HSE06 run on Cd2Se3S [Pc] finished: calculated least direct gap = 1.85 eV
r2SCANh run on O6Sc2W [P2_1/c, No. 14] finished: calculated least direct gap = 4.34 eV, density = 6.28 g/cm³
HSE06 run on Br3In [P-3, No. 147] finished: calculated least direct gap = 2.51 eV
HSE06 run on CaPb3Te4 [Pm-3m, No. 221] finished: calculated least direct gap = 1.21 eV
HSE06 run on In2RbSe4Tl [P4/nbm, No. 125] finished: calculated least direct gap = 2.59 eV
HSE06 run on Al4Ga2O9 [P6_3cm, No. 185] finished: calculated least direct gap = 4.62 eV, calculated band gap with spin-orbit coupling = 4.62 eV
HSE06 run on As2Ge [Pmc2_1, No. 26] finished: calculated least direct gap = 1.80 eV [experimental value: As2Ge (Pbam): band gap 1.06 eV]
HSE06 run on LaSmTa2O8 [P21] (remark: 4f levels left out) finished: calculated least direct gap = 5.32 eV, calculated band gap with spin-orbit coupling = 5.10 eV
HSE06 run on InNaTe2 [R-3m, No. 166] finished: calculated least direct gap = 0.90 eV, density = 5.40 g/cm³, energy above competing phases = 74 meV/atom
HSE06 run on AsCdP [Pna2_1, No. 33] finished: calculated least direct gap = 1.94 eV
HSE06 run on O3SZr2 [P4/nmm, No. 129] finished: calculated least direct gap = 2.75 eV, calculated band gap with spin-orbit coupling = 2.68 eV
HSE06 run on BaNiTe2 [Cmcm, No. 63] finished: calculated least direct gap = 0.76 eV, calculated band gap with spin-orbit coupling = 0.39 eV
HSE06 run on Ge2Re4Si5 [P-4c2, No. 116] finished: calculated least direct gap = 1.22 eV
HSE06 run on NiPdO3 [R-3] finished: calculated least direct gap = 2.75 eV
PBE0 run on BMoO3 [R-3c, No. 167] finished: calculated least direct gap = 4.08 eV, density = 5.16 g/cm³
HSE06+D3 run on Sn3Te5Zn2 [R3m, No. 160] finished: calculated least direct gap = 0.61 eV, density = 6.28 g/cm³, energy above competing phases = 39 meV/atom
HSE06 run on Bi4Na9Tl3 [Pm-3m, No. 221] finished: calculated least direct gap = 0.42 eV
HSE06 run on NaOCN [R3m] finished: calculated least direct gap = 6.10 eV
r2SCAN+U+rVV10 run on CF4Fe2O3 [P2_1/c, No. 14] finished: calculated least direct gap = 3.92 eV
HSE06 run on CaF2LaO4P [Cc, No. 9] finished: calculated least direct gap = 7.43 eV
HSE06 run on Na2S2Sr [P-3m1, No. 164] finished: calculated least direct gap = 3.95 eV, density = 2.66 g/cm³, energy above competing phases = 19 meV/atom
HSE06+D3 run on GaTeBr [Pmn21] finished: calculated least direct gap = 3.10 eV, density = 4.99 g/cm³, energy above competing phases = 10 meV/atom [experimental value: GaTeBr (phase not stated): density 4.83 g/cm³]
HSE06 run on CdMg3Po4 [I-42m, No. 121] finished: calculated least direct gap = 1.45 eV
HSE06 run on Al2BeN4Si [I-4, No. 82] finished: calculated least direct gap = 4.68 eV